Simulation summary

Formula  Space group  Method  Cell volume per atom [Å3/atom]  experiment
NaBO₂  R3̄c, No. 167  DFT-r2SCAN  10.7  volume 11.08 Å³/atom (diffraction)
V₄SiSb₂  I4/mcm, No. 140  DFT-PBE  16.3  -
Sr₂AuP  R3̄m, No. 166  DFT-r2SCAN  31.5  -
FeAs₂  Pnnm, No. 58  DFT-r2SCAN  15.0  volume 15.19 Å³/atom (diffraction)
RbZn₂(BO₃)Br₂  R32, No. 155  DFT-HSE06  23.8  -
Rh₂IrZn₅  Pnma, No. 62  r2SCAN+rVV10  13.3  -
Ba₃Fe₂O₇  Pm, No. 6  r2SCAN+U  14.6  -
Mn₂V₃O₅  Immm, No. 71  r2SCAN+U  10.4  -